Calculated properties

monoclinic SrBaH₃Cl in C2/m, monoclinic / r2SCAN / static k value 11.3
monoclinic Nb₂LuLaO₈ in Cm, monoclinic / PBEsol / static k value 54.6
monoclinic NaC₂O₂ in C2/m, monoclinic / PBEsol / static k value 5.8
tetragonal AlHg₂LiSe₄ in I-4, tetragonal / PBEsol (remark: doubtful) / static k value 14.3
trigonal Zn₂BeSe₃ in P3m1, trigonal, pressure: 1 GPa / PBEsol+U+D3(BJ)-ATM / static k value 8.9
KTaO3 in Pm-3m, started as Pm-3m / PBEsol (remark: doubtful: two programs disagree under PBEsol) / static k value 699.3; vs measured: static permittivity = 242 (cubic perovskite, 298 K)
monoclinic RbC₂O₂ in C2/m, monoclinic / PBEsol / static k value 6.0
cubic diamond (C), [111] axis strained uniaxially by +2.4% / LDA / static k value 5.8; vs measured: unstrained C (diamond, Fd-3m): static permittivity = 5.58 (300 K, 0-3 kHz)
rhombohedral SnCdO₃, +2.4% biaxial (10-10) strain at constant perpendicular cell length / PBEsol (remark: doubtful) / static k value 15.0
orthorhombic PtMg₂O₄ in Cmmm, orthorhombic / PBEsol / static k value 8.6
orthorhombic YLaO₃ / PBEsol / static k value 42.3; vs measured: YLaO3 (Pnma): static permittivity = 29 (film, La2O3 and Y2O3 combined 1:1)
monoclinic ScK₂SbTe₃S in Pm, monoclinic / PBEsol / static k value 21.6
monoclinic CaK₂IBr₃ in Cm, monoclinic, [010] axis strained uniaxially by +3% / r2SCAN / static k value 7.3
NaAlS2 in I-42d, on the lattice of AgAlS2 / r2SCAN / static k value 5.7
orthorhombic ZnCaLi₂Rb₂Se₄ in C222, orthorhombic, +3.38% [010]/[001] shear strain / PBEsol / static k value 10.9
orthorhombic SrRa₂Se₃ in Immm, orthorhombic / PBEsol / static k value 14.4
orthorhombic VLiZnO₄ in Cmcm, orthorhombic, pressure: 5 GPa / r2SCAN / static k value 10.8; vs measured: VLiZnO4 (R-3) at ambient pressure: static permittivity = 7.6 (microwave dielectric measurement)
tetragonal Zn₂MgSSe₂ in I-4m2, tetragonal / PBEsol / static k value 8.9
hexagonal InGaO3 in P63/mmc, -0.75% uniaxial strain along [11-20] / r²SCAN+D4 / static k value 11.5
hexagonal GeO₂ / r2SCAN / static k value 5.9; vs measured: GeO2 (P42/mnm): static permittivity = 14.5 (single crystal, in the basal plane, infrared reflectance)
monoclinic Mg₄GeSe₄S in Cm, monoclinic / PBEsol / static k value 58.9
tetragonal SnTiO₄ in I-4m2, tetragonal / PBEsol (remark: doubtful: two programs disagree under PBEsol) / static k value 50.1
B2CO in I-42d, at 5 GPa / PBEsol / static k value 11.4
BiAsO4 in I41/a, -1.5% biaxial strain in the (110) plane, other dimensions held / r2SCAN / static k value 26.7
tetragonal NbGaO₄ in I-4, tetragonal, +2% strain along [110], no Poisson relaxation / r2SCAN / static k value 4.2
tetragonal Zn₂K₃F₇ in I4/mmm, tetragonal, (100) in-plane biaxial strain of +1.6% / PBEsol / static k value 9.6
trigonal Al₃As₂Sb in P3m1, trigonal / PBEsol (remark: doubtful) / static k value 12.5
orthorhombic Zn₃CdSeTe₃ in Amm2, orthorhombic, (010) in-plane biaxial strain of -0.5% / PBEsol (remark: doubtful) / static k value 11.5
rhombohedral NbAl₂KO₆ in R3, rhombohedral / r2SCAN / static k value 12.9
orthorhombic NbKO₃ in Amm2, orthorhombic, (010) in-plane biaxial strain of -1.6% / r2SCAN / static k value 43.5; vs measured: unstrained NbKO3 (perovskite, Amm2): static permittivity = 700 (298 K)
monoclinic HgBa₂O₂Br₂ in C2/m, monoclinic, [001] axis strained uniaxially by -1.2% / r2SCAN / static k value 9.6
Sr2SnF8 in C2/m / PBEsol / static k value 6.8